DFT results

Within PET-OMAD-S (machine-learned potential), MoRh6Sn in P4/mmm is found to have a shear modulus (Hill average) of 130.6 GPa, a Young's modulus (Hill average) of 332.6 GPa, an elastic constant C11 of 415.6 GPa, an elastic constant C12 of 126.3 GPa, an elastic constant C13 of 184.5 GPa and an elastic constant C33 of 384.4 GPa.

MoIr in P4/mmm was studied in SevenNet-l3i5 (machine-learned potential), where its energy of formation equals -0.3 eV/atom.

Within SevenNet-l3i5 (machine-learned potential), indium(I) bromide in Cmcm is found to have a volume of 34 Å³/atom. As measured, it has a volume of 32.67 Å³/atom (diffraction).

Within r2SCAN, Cu4InAu3Sn4 in I-42m is found to have a density of states within about 0.4 eV of the Fermi level of 0.336 states/eV per atom and a highest zone-centre vibration of the computed cell of 199.8 cm⁻¹.